Calculated properties

| formula | space group | system | lab value | theory | remark | maximum zone-center phonon frequency (no LO-TO splitting) [cm^-1] |
|---|---|---|---|---|---|---|
| SiGe | P63/mmc | - | Si0.5Ge0.5 (diamond-type random alloy, Fd-3m): highest zone-centre phonon = 490 cm⁻¹ (film, 300 K, Raman scattering) | LDA | without LO-TO splitting | 475 |
| NaBiF2Br2 | P4mm, no. 99 | (001)-plane biaxial strain: +2% | - | PBEsol | without LO-TO splitting | 281 |
| ordered Mg0.25Cd0.25Zn0.5S | P3m1, no. 156 | - | - | PBEsol | without LO-TO splitting | 380 |
| In2Al2AsSb3 | Pmm2 | +1.6% biaxial strain in the (100) plane | - | r2SCAN | without LO-TO splitting | 324 |
| GeSSe | P3m1, no. 156 | - | - | PET-MAD-S 1.6+D3(BJ) (machine-learned potential) | without LO-TO splitting | 362 |
| In4P3As | Cm | - | - | PET-OMat-S (machine-learned potential) | without LO-TO splitting | 311 |
| tetragonal strontium stannate | - | - | - | PBEsol | without LO-TO splitting | 740 |
| 4H-Cu | P63/mmc | - | - | PBEsol | without LO-TO splitting | 269 |
| ordered Cd0.5Zn0.5Te | R3m, no. 160 | - | - | PBEsol | without LO-TO splitting | 177 |
| alpha-germanium telluride | R3m, no. 160 | +1.5% uniaxial deformation along [11-20] | unstrained GeTe (R3m): highest zone-centre phonon = 123 cm⁻¹ (Raman) | LDA | without LO-TO splitting | 132 |
| ordered ZnS0.25Se0.5Te0.25 | Cm, no. 8 | - | - | Stillinger-Weber (force field) | without LO-TO splitting | 429 |
| Zn3SeTe2 | P63mc | - | - | PBE | without LO-TO splitting | 219 |
| Re2AlB2 | Cmmm, no. 65 | - | - | SevenNet-l3i5 (machine-learned potential) | without LO-TO splitting | 587 |
| ZnAl2 | P-3m1, no. 164 | (0001)-plane biaxial strain: -3% | - | PET-OMAD-S (machine-learned potential) | without LO-TO splitting | 266 |
| Be2YN2Cl | P-6m2 | - | - | SevenNet-l3i5+D3(BJ) (machine-learned potential) | without LO-TO splitting | 732 |
| ordered PbS0.5Se0.5 | - | free-standing 2D crystal, uniaxially strained in-plane by -1%, normal to a shortest lattice vector | - | PBE | without LO-TO splitting | 235 |
| half-Heusler zirconium nickel tin | - | (001)-plane biaxial strain: +2% | - | PBEsol | without LO-TO splitting | 222 |
| NbN | Fm-3m | on the lattice of HfN | - | PBE | without LO-TO splitting | 271 |
| ordered InP0.5As0.5 | P3m1, no. 156 | -1% uniaxial deformation along [0001] | - | PBEsol | without LO-TO splitting | 304 |
| Hf2Zr2CN3 | R-3m, no. 166 | - | - | PET-MAD-S 1.6 (machine-learned potential) | without LO-TO splitting | 605 |
| vacancy-ordered double perovskite cesium hexachlorostannate | Fm-3m, no. 225 | - | highest zone-centre phonon = 308 cm⁻¹ (vacancy-ordered double perovskite, powder, Raman spectroscopy) | rVV10 | without LO-TO splitting | 277 |
| MgS | P63mc | - | MgS (Fm-3m): highest zone-centre phonon = 240 cm⁻¹ (infrared spectroscopy) | PBEsol | without LO-TO splitting | 393 |
| ordered In0.5Ga0.5Se | R3m, no. 160 | +3% (0001) biaxial strain, out-of-plane dimension fixed | - | PBE+D3(BJ) | without LO-TO splitting | 249 |
| Zn2SeO | P3m1, no. 156 | - | - | MACE-MPA-0 (machine-learned potential) | without LO-TO splitting | 489 |